Calculated properties

compound  symmetry  case  method  remark  result  experimental value
cubic perovskite CsHgF3  Pm-3m  -  HSE06@PBE  -  calculated Eg 2.58 eV  -
EuFe4Co5Ge4  I4/mcm  -  PBE+U  -  E_f -0.15 eV/atom  -
IrCo2  P-3m1  +1.6% biaxial strain in the (0001) plane  LDA  -  calculated Eg 0.00 eV  -
Zr3Ti3C2N4  Cm  +3% uniaxial strain along [010], other dimensions held  r²SCAN  -  ⟨dNN⟩ 2.192 Å; shortest C–neighbor distance in the first coordination shell 2.188 Å; first-shell C bond distance (max.) 2.328 Å  -
Mg3CdO4  Pm-3m  +2% biaxial strain in the (001) plane  PET-OMAD-S (machine-learned potential)  -  average volume per atom 10.9 Å³/atom  -
GeSi3C3Sn  P3m1  +2.4% biaxial strain in the (11-20) plane  GGA-PBE  doubtful  E_strained − E_unstrained 15.01 meV/atom  -
4H-Ge  P6_3/mmc  -  GGA-PBEsol  -  average volume per atom 22.8 Å³/atom  Ge (Fd-3m): volume 22.64 Å³/atom (298 K, diffraction)
CdI2  -  2D sheet, -3% biaxial strain in its plane  GGA-PBEsol  -  VBM depth below vacuum 6.01 eV  -
Ba3MnSi3  Cmce  -  GGA-PBE  -  average volume per atom 31.6 Å³/atom  -
ZnF2  P3121  -  LDA  -  calculated Eg 3.58 eV  ZnF2 (P42/mnm): band gap 7.0 eV
HfGe2TiO8  C2/m  -  GGA-PBEsol  -  calculated direct gap Eg,dir 1.436 eV  -
Mo2RhNiAl4  R-3m  at 12 GPa  GGA-PBE  -  cell parameter a 4.232 Å; lattice parameter c 20.51 Å; density 7.226 g/cm³; ⟨dNN⟩ 2.540 Å; shortest Rh–neighbor distance in the first coordination shell 2.515 Å; first-shell Rh bond distance (max.) 2.581 Å  -
AuO2  Fmmm  -  LDA  doubtful: it relaxed to a cell whose proportions differ from the given one's by over 8%  average volume per atom 13.8 Å³/atom  -
Fe3Ni3Si2  Pmmm  -2% biaxial strain in the (100) plane  GGA-PBEsol  -  electronic DOS in a window of about ±0.2 eV centered on the Fermi energy 0.699 states/eV per atom; DOS spin polarization near EF -61.08 %; maximum atom-resolved spin moment 2.078 μ_B  -
Ge3BiGaTe6  R3m  +1.2% biaxial strain in the (0001) plane  rev-vdW-DF2  -  average volume per atom 29.1 Å³/atom  -
Sc3GaO6  R3  at 5 GPa  PBE0  -  calculated direct gap Eg,dir 6.812 eV  -
Ga2AlBN4  P3m1  at 6 GPa  GGA-PBEsol  -  cell parameter a 2.991 Å; lattice parameter c 9.840 Å; density 5.081 g/cm³; ⟨dNN⟩ 1.765 Å; shortest Al–neighbor distance in the first coordination shell 1.849 Å; first-shell Al bond distance (max.) 1.850 Å  -
In3P2As  Pmm2  -  GFN1-xTB (tight binding)  -  G_VRH 19.57 GPa; E_Hill 53.16 GPa; Poisson's ratio (Hill) 0.358; Vickers hardness HV from an empirical formula 2.955 GPa; isotropic aggregate VP 4.239 km/s; transverse elastic wave velocity in the polycrystal 1.993 km/s  -
TiSe2  -  2D sheet  GGA-PBEsol  -  workfunction 5.46 eV  -
MgI2  -  2D sheet  r²SCAN  without LO-TO splitting  highest Γ-point phonon frequency 317 cm-1  -
CdZnS2  P-4m2  -0.5% biaxial strain in the (110) plane  GGA-PBE  -  out-of-plane strain ε⊥ for the (110) orientation 0.647 %  -
ScBN2  P4/mmm  at 6 GPa  MS2  -  electronic DOS in a window of about ±0.2 eV centered on the Fermi energy 0.164 states/eV per atom; ⟨vF⟩ 4.446 10⁵ m/s  -
WMo2Al  Ama2  +2.4% uniaxial strain along [001], other dimensions held  r²SCAN  -  electronic DOS in a window of about ±0.2 eV centered on the Fermi energy 0.439 states/eV per atom; E_strained − E_unstrained 10.41 meV/atom; longitudinal stress in uniaxial tension (+) or compression (−) 9.130 GPa  -
Cd6S2SeTe3  Cm  +1% biaxial strain in the (001) plane  HSE06@PBE  -  calculated Eg 1.37 eV  -
SrTaO2Se  P4/mmm  -  PET-OMat-S (machine-learned potential)  -  G_VRH 42.80 GPa; E_Hill 114.2 GPa; elastic constant C11 288.6 GPa; elastic constant C12 113.5 GPa; elastic constant C13 36.89 GPa; elastic constant C33 156.6 GPa  -
Nb6CN2  P-3m1  -  GGA-PBEsol  -  calculated Eg 0.00 eV  -
BaPbZrSnO6  P4mm  -  GGA-PBE  -  electron effective mass m* 0.44 mₑ  -
O3-LiCoO2  -  -  LDA  -  bulk modulus B 173 GPa  bulk modulus 149 GPa (powder, high-pressure X-ray diffraction)
VO2  P42/mnm  on the lattice of SnO2  GGA-PBE  -  lowest q = 0 optical phonon frequency ν_opt (minus sign if imaginary) -381.1 cm-1  -
TiTaRuCu  F-43m  at 2 GPa  MACE-MPA-0 (machine-learned potential)  -  lowest q = 0 optical phonon frequency ν_opt (minus sign if imaginary) 101.6 cm-1  -
NdCuO2  R-3m  -  GGA-PBE  -  maximum atom-resolved spin moment 2.844 μ_B  -
LiIrGa2  Fm-3m  +3% biaxial strain in the (001) plane  BLYP  -  average volume per atom 15.3 Å³/atom  unstrained LiIrGa2 (Fm-3m): volume 13.53 Å³/atom (diffraction)